Calculated properties

| Compound | Space group | System | observed | Method | Remark | Result |
|---|---|---|---|---|---|---|
| tetragonal MoMnBa2O6 | No. 123 | - | MoMnBa2O6 (Fm-3m): ordered moment = 3.87 μB (for Mn, in a non-collinear model, at 1.5 K, by neutron diffraction, on a powder) | PW91 | - | density of electronic states g(E) within roughly 0.2 eV on either side of the Fermi level 0.257 states/eV per atom; spin polarization near EF -15.32 %; highest spin magnetic moment among all atomic sites 3.282 μB |
| monoclinic Si3Ge5 | No. 6 | - | - | PBE | - | formation energy from the elements 0.03 eV/atom |
| cubic ZnNiZr6 | No. 200 | +1.6% [111] uniaxial strain | - | rSCAN | - | density of electronic states g(E) within roughly 0.2 eV on either side of the Fermi level 1.192 states/eV per atom |
| CsCl-type YAu | - | - | - | PBE | - | second-order elastic constant C44 33.52 GPa; VRH Poisson's ratio 0.330; vL (polycrystal) 3.564 km s⁻¹; S-wave velocity of the polycrystalline material 1.794 km s⁻¹; θD from the mean sound velocity 209.3 K |
| TiSiO4 | F-43m | - | - | SevenNet-l3i5 (machine-learned potential) | - | formation energy from the elements -2.90 eV/atom |
| trigonal Al3NiRhCo | No. 156 | - | - | PBEsol | - | mass per unit volume 6.867 g/cm3; average nearest-neighbor distance ⟨dNN⟩ 2.476 Å; lattice parameter along the a axis 4.092 Å; unit-cell edge length c 5.028 Å; mean distance d_avg of the 14 nearest atoms from the Co site 2.670 Å |
| orthorhombic NiPtFeRe | No. 47 | - | - | LDA (VWN) | not the ground state | magnetic moment 0.46 μ_B/atom |
| monoclinic WPt2SnS8 | No. 8 | - | - | rVV10 | - | formation energy from the elements -0.45 eV/atom |
| InCuO | C2/c | - | - | r2SCAN | doubtful: the average over energy may be far from the value at the Fermi level itself, and can even change the other way | density of electronic states g(E) within roughly 0.4 eV on either side of the Fermi level 0.182 states/eV per atom |
| trigonal ZnMgO2 | No. 156 | +2.4% biaxial strain parallel to (0001), zero out-of-plane strain | - | rigid-ion Morse (force field) | - | energy relative to the unstrained structure 12.62 meV/atom; average in-plane stress (σxx + σyy)/2 (tensile > 0) 6.715 GPa |
| monoclinic GeSi2O6 | No. 5 | +1% (001) biaxial strain | - | WC | - | calculated minimum direct band gap 4.725 eV |
| Pb3Sc2O5F2 | I4/mmm | - | - | HSE06 | - | calculated minimum direct band gap 3.492 eV |